First-principles data

SiBr2N(CH3)2 adsorbed on Si-terminated C49-TiSi2(021) (axes a < c < b) | r2SCAN+rVV10//rev-vdW-DF2 (remark: the same calculation in rev-vdW-DF2 missed its lab check; some starts fell apart, so it may be short-lived) | E<sub>f</sub> vs. CH<sub>4</sub>(g), NH<sub>3</sub>(g), SiH<sub>4</sub>(g), HBr(g) and H<sub>2</sub>(g) -1.18 eV
junction formed by inserting 4 atomic layers of hexagonal close-packed titanium (0001) between two (110) faces of body-centered cubic tungsten, listed from the bottom up, matched at 15:14:15 surface cells, strained by up to 1.3%, close-packed rows parallel | PBEsol + SOC + Landauer transport (remark: the same calculation in r2SCAN missed its lab check on sharp joins of pure metals; an idealized interface) | areal resistance 3.65 fΩ m² | electron reflection coefficient R (mean) 73.1 % | Landauer conductance per unit area 0.2006 ×10¹⁵ S/m²
F-doped silicon oxide (SiOF) with 7 at.% F (amorphous Si<sub>36</sub>F<sub>8</sub>O<sub>68</sub> model), reaction Si-O + NH3 → Si-NH2 + H-O of one molecule with one Si-O bond, at one 1.62 Å bond picked as typical, with the attacked Si bonded to 4 O, and the leaving O to 2 Si at an angle of 141° to the bond | rev-vdW-DF2 on r2SCAN+rVV10 geometries (remark: not checked against measurements; the glass is a bond-switching model) | reactant complex energy with respect to the isolated molecule and the empty glass -0.41 eV
the gas-phase dissociative electron attachment e⁻ + ZnCl2(CO) → ZnCl2⁻ + CO | B2GP-PLYP-D3(BJ)//ωB97X-D3(BJ) (remark: not checked against measurements) | E<sub>th</sub> (thermochemical, 0 K) -0.91 eV
hexagonal Rh<sub>3</sub>Nb (P6<sub>3</sub>/mmc), r2SCAN structure | LAK + Boltzmann transport with a constant relaxation time (remark: the same calculation in r2SCAN missed its lab check on Hall coefficients for a constant mean free path; may not be converged) | weak-field ordinary Hall coefficient at 295 K with the magnetic field along the a axis 2.40 ×10⁻¹⁰ m³/C | low-field ordinary Hall coefficient R<sub>H</sub> at 295 K for B ∥ c 4.69 ×10⁻¹⁰ m³/C | ordinary Hall coefficient R<sub>0</sub> in the weak-field limit at 295 K, averaged over directions (negative for electron-like carriers) 3.16 ×10⁻¹⁰ m³/C
hexagonal NbSi<sub>2</sub> (P6<sub>2</sub>22), interstitial hydrogen atom (H<sub>i</sub>) | PBEsol + defect scattering theory (remark: not checked against measurements) | orientationally averaged specific residual resistivity (dilute limit) 3.10 μΩ cm per at.%
O-vacancy defect in a-In-Ga-Zn-O of metal composition In:Ga:Zn = 1:1:4 (atomic), 156-atom sample no. 1, Fermi level at the conduction band minimum, against ½O2 | DFT-HSE06 (remark: a learned potential made the glass; not checked against measurements) | E<sub>form</sub>,min + E<sub>mig</sub> (long-range), charge +2 3.87 eV
Pca2₁ ZrO<sub>2</sub> with 6.25% In on cation sites, compensated by vacancies on 1.56% of O sites, stress-free, one quasi-random Zr30In2O63 cell, single domain, axis 1 the long one and 3 along the polarization as counted from fluorite | r2SCAN+rVV10 | frozen-ion piezoelectric stress coefficient e33 0.61 C m⁻² | relaxed-ion minus clamped-ion piezoelectric constant e33 -1.97 C m⁻² | clamped-ion component C33 of the elastic tensor 422 GPa
the third transition state in the aqueous cleavage of the Si-N bond of Si(NH2)3-NHBH2 (a cluster model of SiBN) by HF2⁻, 3 further explicit waters, etchant at 1 mol/L, associative path; at this point: Si-N breaks and H transfer | ωB97M-V/SMD//B3LYP-D4 | Wiberg bond index of the Si–N bond to the leaving group 0.42 | net atomic charge of the silicon centre from intrinsic atomic orbitals 1.76 e | IAO charge on the leaving N -0.91 e
the gas-phase reaction P(CH3)3 → P(CH3)2 + CH3 | PBE0-D3(BJ) | ΔH_298K of reaction 300.8 kJ/mol | reaction entropy at 298 K and 1 bar 173 J/(mol K)
clean (110) facet of W, reaction [C5H4N]* + Mo(NtBu)2(NMe2)2 → NMe2* + [C5H4N]Mo(NtBu)2(NMe2)* (Mo(NtBu)2(NMe2)2 = bis(tert-butylimido)bis(dimethylamido)molybdenum) at a full inhibitor layer of pyridine (bound by pyridine → C5H4N* + ½ H2; 4.7 per nm²), less one molecule per cell,, 1.48 nm² cell | r2SCAN+rVV10 | q<sub>B</sub>(reacting W, TS) from Bader charge analysis 0.12 e | q<sub>B</sub>(reacting Mo, TS) from Bader charge analysis 2.25 e
O vacancy holding one H in amorphous Ga-Zn oxide (Ga:Zn = 1:1) | HISS (remark: a learned potential made the glass; not checked against measurements) | standard deviation over sites of the lowest single-hop barrier, charge +1, from H on metal to a hydroxyl 0.30 eV | spread (1σ) over sites in the smallest single-hop diffusion barrier of H among the cations, charge state +1 0.91 eV
the gas-phase abstraction SiHCl3 + CH3 → SiHCl2 + CH3Cl | PBE0-D3(BJ)//ωB97X-D3(BJ) | 298 K reaction enthalpy 101.2 kJ/mol
N at the coincidence interface of Ir(111) with N-terminated wurtzite AlN(000-1), one solute atom per 0.77 nm², matched at 4:3 surface cells, rotated by 30°, AlN strained by 1% and 1% | DFT-r2SCAN (remark: not checked against measurements; an idealized interface, with no sites tried inside the AlN) | free-surface segregation energy (interstitial, bulk Ir reference, solute on the Ir fracture face, negative = binding) -4.47 eV
orthorhombic AlCu<sub>3</sub> (Pmmn), with the a axis shorter than b | DFT-PBEsol (remark: not checked against measurements) | specific Sharvin conductance, (111) plane 0.996 ×10¹⁵ S/m² | mean ballistic G/A, averaged over all planes 0.987 ×10¹⁵ S/m²
hydroxylated α-Al<sub>2</sub>O<sub>3</sub>(0001) surface with 15.3 bridging OH groups per nm², band of the O-H stretch of hydrogen-bonded OH bonded to two Al and Hf (one mode per cell) at the reacting site after the step O-H* + Hf(OMe)4 → O-Hf(OMe)3* + MeOH, 1.4 nm² cell | rev-vdW-DF2 (remark: such values missed their lab check in r2SCAN+rVV10; the product may have lower forms) | harmonic frequency 3478 cm⁻¹
pair of neutral Tc and Lu atoms in vacuum, lowest electronic state found, spin-unrestricted | scalar-relativistic r2SCAN | 2M_S at R = 0.35 Å 2 | 2M_S at R = 0.45 Å 0.00 | 2M_S at R = 0.5 Å 0.00 | 2M_S at R = 0.6 Å 0.00 | 2M_S at R = 0.7 Å 0.00 | 2M_S at R = 0.8 Å 0.00
gaseous NbI2⁻, quintet, anion of: niobium diiodide | ωB97X-D3(BJ) | zero-point energy 0.025 eV
reaction Ni(iPr-dad)2(g) + SiH4(g) → NiSi(s) + 10/3 CH3CHCH2(g) + 2 CH3CN(g) + 2 HCN(g) + 4 H2(g), iPr-dad: 1,4-diisopropyl-1,4-diazabutadiene | rev-vdW-DF2 (remark: this method missed its lab check, putting depositions too far uphill) | ΔE<sub>el</sub> for the reaction 5.71 eV | ΔG at 200 °C with each gas at 1 bar -2.51 eV | ΔG at 300 °C with each gas at 1 bar -4.00 eV | ΔG at 400 °C with each gas at 1 bar -5.49 eV
Σ3 [1-10]((11 11 -1)/(115)) asymmetric tilt GB of fcc Ir | DFT-r2SCAN (remark: not checked against measurements) | separation work 5.38 J/m^2
Si(100)-(2×1), with one H on each dimer atom, etch step (*O)(*Si)(*SiH)SiF + HF(g) + H2O(g) → (*Si)(*SiH)SiF2···*OH + H2O(g) (HF adding across the Si-O back bond, with H2O as the proton's relay; O inserted in one of its back bonds), 1.18 nm² cell | transition-state theory on RPBE//r2SCAN+rVV10 (remark: r2SCAN+rVV10 missed its lab check on barriers; the products lie above the transition state) | log10 of the rate constant in s⁻¹ for passage from the adsorbed state through the TS at 25 °C -2.8
the gas-phase dissociation 1-C4F8 → CF3CF2CFCF + F, parent molecule: octafluoro-1-butene | B2GP-PLYP-D3(BJ)//ωB97X-D3(BJ) (remark: not checked against measurements) | bond dissociation energy at 0 K 5.36 eV
cubic diamond (C), substitutional indium dopant (InC), charge -1 | r2SCAN + T-matrix (remark: not checked against measurements) | phonon-scattering resonance frequency f<sub>res</sub> 6.2 THz
gaseous Si(SiH3)Cl, name: chloro(silyl)silicon | ωB97X-D3(BJ) | zero-point energy 0.715 eV | lowest harmonic vibrational wavenumber 88 cm⁻¹ | highest harmonic vibrational frequency 2237 cm⁻¹
Y in place of Zr paired with a vacancy of O at the 180° domain wall on (010) in polar orthorhombic (Pca21) ZrO2, with the tetragonal pattern reversed and the polar layers in register, which is locally Pbca, charge +1, defect at (0, 0, 0) and (0.25, -0.25, -0.25) of the non-polar parent's cell, 3-fold O site, one defect per 54 Å² of wall, wall moving with oxygen crossing the cation plane | HSE06 on r2SCAN+rVV10 geometries (remark: not checked against measurements) | clean-wall barrier for an equal wall area 0.768 eV
single Cl-for-O substitution in a low-density model of amorphous InGaZnO<sub>4</sub> at 4.75 g/cm³, mean over sites, Fermi level at the conduction band minimum, against ½Cl2 and ½O2 | HSE06 (relaxed in HSE06) (remark: a learned potential made the glass; not checked against measurements) | E<sub>f</sub> (q = +1) 1.65 eV
cyclo[CH(O)CHCHCHCH]* → cyclo[CCH(O)CHCHCH]* + H* on Ru(10-15) | r2SCAN+rVV10//rev-vdW-DF2 (remark: not checked against measurements) | reaction energy with each species adsorbed separately -0.27 eV
rutile TiO<sub>2</sub> with 2 Ti replaced by Al and 1 oxygen vacancy in a supercell of 16 formula units, lowest arrangement found, (110) film at +2% biaxial strain, space group Cm, the ideal rutile cell's axes a ≤ b, single domain at 0 K and fixed strain | DFT-PBEsol (remark: the same calculation in r2SCAN+rVV10 missed its lab check; the rutile cell can't hold a distortion that may lower it; for one orientation of the dopants; the cell is polar, so this may be a frozen ferroelectric's response; undoped rutile TiO2 comes out much too soft) | out-of-plane differential permittivity averaged over fields from −1 to +1 MV/cm 51.8 | electric-field-induced polarisation at 1 MV/cm along the stiffer of the two film-normal directions 4.47 μC/cm2 | volumetric energy storage density (ESD) at 1 MV/cm across the film thickness in the stiffer bias polarity 2.23 J/cm³
N<sub>2</sub>H<sub>5</sub>⁺ cation in water, singlet, protonated at amine N; ligand, in any protonation state: hydrazine | ωB97M-V/SMD//B3LYP-D4 with no outer waters | ε<sub>HOMO</sub> -11.223 eV | E<sub>LUMO</sub> (possibly a diffuse state) 1.131 eV | continuum solvation energy -336.1 kJ/mol | electric dipole moment μ (centre-of-mass origin) 3.94 D
β-Si<sub>3</sub>N<sub>4</sub>, silicon-site gallium (GaSi), charge 0, spin 1/2, about Cs symmetry, nucleus: Si with 4 N at 1.73 to 1.74 Å, 3.35 Å from the atom with the most spin, mean of 4 alike | r2SCAN on HSE06 geometries | N↑ − N↓ in the atom's Voronoi cell 0.000 electrons
gaseous RuF2⁺, quartet, cation of: ruthenium difluoride | ωB97X-D3(BJ) | zero-point energy 0.115 eV
orthorhombic ReY<sub>3</sub>B<sub>7</sub> (Cmcm), axes a < c < b | DFT-r2SCAN | unit-cell parameter a 3.540 Å | unit-cell edge length b 15.809 Å | c-axis length 9.355 Å [measured: a = 3.537, b = 15.859, c = 9.396 Å (diffraction, on the paper's own axes)]